Computed values

| Crystal | Symmetry | System | Method | Formation energy [eV per atom] | observed |
|---|---|---|---|---|---|
| NaSrLaBr6 | P3 | - | r2SCAN+rVV10 | -2.2 | - |
| La₂ZnCoO₆ | No. 148 | - | r²SCAN | -2.6 | - |
| NiF₃ | No. 19 | - | r2SCAN+U | -1.8 | - |
| TiNi₆Al | No. 123 | - | r²SCAN | -0.4 | - |
| KAuTe2 | P4/mbm | no spin | r2SCAN+rVV10 | -0.6 | - |
| NaAg2F6 | P1 | - | r²SCAN | -1.6 | - |
| Na₂MgMnSe₄ | No. 11 | - | r²SCAN | -1.1 | - |
| Cs₂RbYF₆ | No. 225 | - | GGA-PBE | -3.3 | - |
| Na₂GeP₂Se₆ | No. 149 | - | r2SCAN+rVV10 | -0.5 | - |
| HfNi₄As₂ | No. 136 | - | r²SCAN | -0.5 | - |
| CaNi₆Be₆ | No. 139 | - | r²SCAN | -0.3 | - |
| Zr₂Cu | No. 180 | - | r²SCAN | -0.1 | Zr2Cu (I4/mmm): formation enthalpy -32.85 kJ/mol (high-temperature calorimetry) |